Simulation summary

beta-germanium nitride(0001) slab, film thickness 7.7 Å; PET-OMAD-S+D3(BJ) (machine-learned potential); γ$_{surf}$ 2.41 J/m²
InBi$_{4}$SbTe$_{9}$ (#8); r²SCAN+D4 (remark: doubtful: it includes the strain energy of another functional's geometry); formation energy -0.25 eV atom⁻¹
α-NaH$_{2}$N (#70), neutral H vacancy, supercell of 32 atoms; PBEsol (remark: doubtful); calculated maximum gap around the Fermi energy 1.091 eV
cesium lead bromide(100) slab (#140), film thickness 7.9 Å; LDA; electron affinity 3.70 eV
Cd2SSe (P4/nmm), (100) surface, 8.0 Å film; r2SCAN; ionization potential 5.60 eV
Zn$_{2}$MgCd$_{3}$O$_{6}$(10$\bar{1}$0) slab (#157), film thickness 10.1 Å; LDA; ionization potential 5.89 eV
ordered PdSi$_{0.5}$Ge$_{0.5}$(010) slab (#26), film thickness 12.3 Å; r2SCAN; γ$_{surf}$ 1.60 J/m²
W$_{2}$Ta(001) slab (#69), film thickness 20.2 Å; PBE; work function Φ 4.91 eV
ordered Sn$_{0.1}$Ge$_{0.1}$Si$_{0.8}$ (#1); PBEsol; directionally averaged hole effective mass (harmonic mean) 0.195 mₑ; G$_{H}$ 54.95 GPa; E$_{VRH}$ 135.3 GPa; highest phonon frequency at q = 0 for the cell used in the calculation 491.7 cm-1; mixing energy relative to GeSi$_{4}$ and SnSi$_{4}$ in the C2 structure 3.314 meV atom⁻¹; ν$_{H}$ 0.231
magnesium metasilicate(100) slab (#12), film thickness 18.8 Å; rigid-ion Morse (force field); γ$_{surf}$ 0.89 J/m²
Hf8B3NO4 (R-3m); MACE-MPA-0 (machine-learned potential); volume per atom 12.7 Å³/atom
Au$_{2}$Mn(110) slab (#139), film thickness 9.4 Å; PBEsol; density of states N(E) averaged over approximately E$_{F}$ ± 0.2 eV 0.494 states/eV per atom; spin polarization near the Fermi level -31.63 %; max. atomic spin moment m$_{s}$ 3.877 μ_B
ZrTiP2Cl2 (Pm), sheet, 2 layers; r²SCAN+D3(BJ); average distance from each atom to its closest neighbor 2.482 angstrom; separation of the outermost nuclei along the surface normal 9.034 angstrom; mean layer spacing 6.009 angstrom
ScGeBiTe$_{4}$ (#160); r²SCAN+rVV10; calculated E$_{g}$^dir 0.931 eV
Ba10InAl10Bi (Pmm2); MACE-MPA-0 (machine-learned potential); bulk modulus K 30 GPa
BiSbSe$_{2}$Te (#160), 2D sheet, 2-layer-thick film; r²SCAN+D3(BJ); ionization potential 5.59 eV
ordered Rb$_{0.5}$K$_{0.5}$NbO$_{3}$ (#123); MACE-MPA-0 (machine-learned potential); volume per atom 13.6 Å³/atom
AuAlAsBr (Cc), (010) surface, 9.1 Å film; PBEsol; electron affinity 3.56 eV
NbTaHfC$_{3}$ (#107), Mo replacing Nb, 1 of 5 replaced; PET-OMAD-S (machine-learned potential); substitutional energy 1.57 eV
CoVSi(110) slab (#216), film thickness 9.5 Å; PBEsol; γ$_{surf}$ 2.99 J/m²
KLiTe (P4/nmm), Ba substituting for K, 1 in 8; PBEsol; unit-cell parameter a 4.786 angstrom; lattice constant c 7.662 angstrom; average nearest-neighbor distance at the 9-coordinate dopant site 3.519 angstrom; change in average atomic volume 0.691 %
Bi$_{2}$MnTe$_{4}$ (#166), 2D sheet, 2-layer-thick film; PBE+D3(BJ) (remark: not the ground state); cleavage energy 0.44 J/m²
Mg6SnZnO8 (C2/m), Al substituting for Mg (site 1 of 3), 8.33% Al; HSE03; calculated maximum gap around the Fermi energy 1.649 eV; calculated electronic gap between occupied and empty levels 0.000 eV
Pd5Cu2 (C2/m); MEAM (force field); lowest optical-branch frequency at the BZ center (negative for an imaginary mode) 87.62 cm-1
ordered In$_{0.5}$Ga$_{0.5}$P(11$\bar{2}$0) slab (#156), film thickness 6.1 Å; revPBE; ionization potential 5.46 eV
LiBiCl2Br2 (Cmmm); PBE+D3(BJ); electron band mass 0.58 mₑ
dysprosium niobate (#13); HSE06; calculated band gap E$_{g}$ 4.70 eV [experiment: DyNbO4 (C2/c): optical gap 4.93 eV (from a fit with excitons, not a Tauc plot, at room temperature, by diffuse reflectance, on a powder)]
barium hydride chloride, (100) slab, thickness ≈ 9 Å, Ca substituted for the outermost Ba; PBE; calculated E$_{g}$^dir 3.979 eV
D022-Ga$_{3}$Ti(100) slab (#139), film thickness 5.7 Å; PBEsol; density of states N(E) averaged over approximately E$_{F}$ ± 0.2 eV 0.808 states/eV per atom
CuO (P42/mmc), (101) surface, 10.3 Å film; PBE; average distance from each atom to its closest neighbor 1.901 angstrom; film thickness (nucleus to nucleus) 8.740 angstrom; closest atom–atom distance 1.845 angstrom
LiNaO (#216); LDA (remark: doubtful: the cell and its end members may not have kept one structure); mixing energy relative to Na$_{2}$O and Li$_{2}$O in the Fm$\bar{3}$m structure 151.1 meV atom⁻¹
zinc-blende gallium antimonide, Sn replacing Ga, 1 of 16 replaced; PBE+D3(BJ) (remark: doubtful: it includes the strain energy of another functional's geometry); substitutional energy 0.53 eV